First-principles data

LDA run on hexagonal MnSiN2 [No. 194], with the lattice vectors of MnCN2 (remark: doubtful) finished: DOS spin polarization near EF = -28.47 %
PBEsol run on MnPd [P4/mmm], +3% biaxial strain in the (001) plane, other dimensions held (remark: not the ground state) finished: average nearest-neighbor distance = 2.717 Å, minimum distance from Pd to its nearest neighbors = 2.717 Å, maximum first-shell bond length around palladium = 2.997 Å
PBEsol+D3 run on monoclinic InAl5P2Sb4 [No. 8] finished: me* = 0.11 m₀
LDA run on tetragonal BaAgPb6 [No. 123] finished: computed band-gap energy = 0.00 eV
EV93 run on tetragonal Ti2Nb2MoNi [No. 99], under biaxial strain of -1.5% in the (110) plane finished: N(E) within ~0.2 eV of EF = 1.065 states/eV per atom
r2SCAN run on Heusler FeCo2Ge [No. 225], under biaxial strain of -3% in the (110) plane finished: computed band-gap energy = 0.00 eV
HSE06 run on orthorhombic tridymite (SiO2) [C2221], +1.6% biaxial strain in the (010) plane finished: atomic volume = 16.0 Å³/atom [observed: unstrained SiO2 (C2221): volume 15.08 Å³/atom (diffraction)]
SG4 run on monoclinic ZrTi3O8 [No. 6], uniaxially strained by -2.4% along [010] finished: me* = 3.76 m₀
r2SCAN run on orthorhombic Ca2Pt2Li [No. 71] finished: ΔEf = -0.89 eV atom⁻¹
BEEF-vdW run on tetragonal V6Ga2C [No. 139], under biaxial strain of -0.75% in the (100) plane (remark: doubtful: the cells may differ in a second way, such as a distortion that only some of them made, so their differences needn't come from the stated change) finished: N(E) within ~0.2 eV of EF = 0.793 states/eV per atom
PET-OMAD-S (machine-learned potential) run on wolframite-type GaTaO4, under biaxial strain of +1% in the (010) plane finished: strain energy = 2.263 meV atom⁻¹, mean in-plane stress σ∥ (positive = tensile) = 3.389 GPa
PET-OMAD-S (machine-learned potential) run on orthorhombic SrLaCuS3 [No. 63], uniaxially strained by +0.8% along [010] finished: atomic volume = 23.0 Å³/atom
PBEsol run on monoclinic Sc4PSeS2 [No. 10] finished: atomic volume = 18.0 Å³/atom
r2SCAN run on hexagonal La2AsTe [No. 194] finished: atomic volume = 32.3 Å³/atom
WC run on trigonal VMo2 [No. 164] finished: N(E) within ~0.2 eV of EF = 0.574 states/eV per atom, mean Fermi velocity ⟨vF⟩ = 6.208 10⁵ m/s
r2SCAN run on Au4SnGeSb2 [Cmmm] finished: mass density = 11.41 g/cc, average nearest-neighbor distance = 2.765 Å
r2SCAN run on orthorhombic Ca2Pd2Zn [No. 71], [010]–[100] shear strain: +1.8% finished: N(E) within ~0.2 eV of EF = 0.396 states/eV per atom, strain energy = 0.731 meV atom⁻¹, stress in shear = 0.651 GPa
MS1 run on trigonal Pb3SrTa2O9 [No. 164] finished: atomic volume = 16.0 Å³/atom
MACE-MPA-0 (machine-learned potential) run on tetragonal IrNi3Cu3 [No. 107] (remark: without LO-TO splitting) finished: highest optical phonon frequency at Γ = 258 cm⁻¹
MACE-MPA-0 (machine-learned potential) run on CoInNi4 [Pm] finished: ΔEf = 0.11 eV atom⁻¹
PBEsol run on rhombohedral In2Al3P5 [No. 160], under biaxial strain of -1% in the (0001) plane finished: a-axis lattice constant = 3.941 Å, unit-cell edge length c = 49.14 Å, mass density = 3.507 g/cc, average nearest-neighbor distance = 2.402 Å, minimum distance from P to its nearest neighbors = 2.352 Å, maximum first-shell bond length around phosphorus = 2.542 Å
r2SCAN run on cubic LuCu6Se8 [No. 225] finished: Voigt-Reuss-Hill Poisson ratio ν_VRH = 0.395, longitudinal sound velocity vl (polycrystalline) = 3.904 km/s, polycrystalline transverse sound velocity = 1.627 km/s, Debye temperature from elastic constants = 184.7 K
r2SCAN run on K4MgAsP [R3m] finished: me* = 0.24 m₀
BEEF-vdW run on Mn2NiGe [P4/mmm] finished: computed band-gap energy = 0.00 eV